According to DFT-r2SCAN, a random solid solution of SrZr0.5Sn0.5O3 in Pnma has a volume of 13.6 Å³ per atom.
At the DFT-r2SCAN level, a random solid solution of (In0.75Rh0.25)2O3 in R-3c shows a volume of 12.2 Å³ per atom.
According to DFT-r2SCAN, β-tridymite silicon dioxide has a volume of 16.9 Å³ per atom. Experimentally, it has a volume of 15.23 Å³/atom (diffraction).
At the r2SCAN+U level, CaTi2O4 in Cmcm shows a volume of 11.1 Å³ per atom. In the lab, it shows a volume of 10.87 Å³/atom (diffraction).
At the DFT-r2SCAN level, wurtz-stannite copper zinc silicon sulfide shows a volume of 17.9 Å³ per atom. Measurements on Cu2ZnSiS4 (Pmn21) find a volume of 18.26 Å³/atom (296 K, diffraction).
According to DFT-r2SCAN, a random alloy of ZnAl1.25Ga0.75O4 in Fd-3m has a volume of 9.8 Å³ per atom.
At the r2SCAN+rVV10 level, a random solid solution of Cd0.875V0.125S in P63mc shows a volume of 24.5 Å³ per atom.
According to DFT-r2SCAN, a random solid solution of Gd0.25Sc0.75AlO3 in Pnma has a volume of 9.6 Å³ per atom.
According to DFT-r2SCAN, a random solid solution of (In0.25Lu0.75)2O3 in Ia-3 has a volume of 13.7 Å³ per atom.
According to r2SCAN+U, a random solid solution of Ni0.375Cu0.625WO4 in P2/c has a volume of 10.9 Å³ per atom.
At the r2SCAN+rVV10 level, trigonal Fr2KI3 in P-3m1 shows a volume of 53.6 Å³ per atom.
At the r2SCAN+U level, a random solid solution of Ni0.75Mg0.25O in Fm-3m shows a volume of 9.2 Å³ per atom.
According to r2SCAN+rVV10, triclinic In2NpF4 in P-1 has a volume of 24.9 Å³ per atom.
According to DFT-r2SCAN, a random alloy of La0.625Y0.375VO4 in I41/amd has a volume of 14.5 Å³ per atom.
According to DFT-r2SCAN, tetragonal La5ScZn4 in P4/mmm has a volume of 27.4 Å³ per atom.
According to DFT-r2SCAN, trigonal Sr3Mn2WO9 in P-3m1 has a volume of 12.2 Å³ per atom.
At the r2SCAN+U level, a random alloy of Y0.75Ca0.25TiO3 in Pnma shows a volume of 11.5 Å³ per atom.
According to r2SCAN+rVV10, a random alloy of Pb0.933Hg0.067Te in Fm-3m has a volume of 33.8 Å³ per atom.
According to DFT-r2SCAN, AgCoO2 in P63/mmc has a volume of 10.9 Å³ per atom.
At the DFT-r2SCAN level, a random solid solution of Fe0.746Pt0.254 in Fm-3m (remark: The cell didn't keep the structure that is given, since it was strained by 25%, so its values are those of a distorted form) shows a volume of 13.0 Å³ per atom.
According to DFT-r2SCAN, rhombohedral Zr3Ta2C5 in R-3m has a volume of 12.2 Å³ per atom.
At the DFT-r2SCAN level, monoclinic Ag2In2GeS6 in Cc shows a volume of 23.6 Å³ per atom.
According to DFT-r2SCAN, beta-iron tetraphosphide has a volume of 14.5 Å³ per atom. As measured, FeP4 (C2/c) has a volume of 14.55 Å³/atom (diffraction).
At the r2SCAN+U level, a random alloy of Mo0.5Ir0.5O2 in P42/mnm shows a volume of 11.1 Å³ per atom.